Calculated properties

- Ti4Al2CN in P-3m1: GGA-PBEsol energy of formation -1.03 eV per atom
- ε-H$_{2}$Zr in I4/mmm, -2.4% [100] uniaxial strain: GGA-PBEsol volume 8.9 Å³ per atom [expt.: unstrained H2Zr (I4/mmm): volume 9.25 Å³/atom (diffraction)]
- hexagonal Nb2MoCN2 in P-6m2, No. 187: r²SCAN density of states within about 0.2 eV of the Fermi level 0.291 states/eV per atom, Drude plasma energy (mean over directions) 2.651 eV, Drude plasma energy (in the basal plane) 3.160 eV, Drude plasma energy (along c) 1.057 eV, resistivity times mean free path, ρλ (mean over directions) 23.46 10⁻¹⁶ Ω m², resistivity times mean free path, ρλ (in the basal plane) 16.51 10⁻¹⁶ Ω m²
- B2 CoAl in Pm-3m, +2% uniaxial strain along [001], other dimensions held: r²SCAN (remark: doubtful) mean Fermi velocity 2.833 10⁵ m/s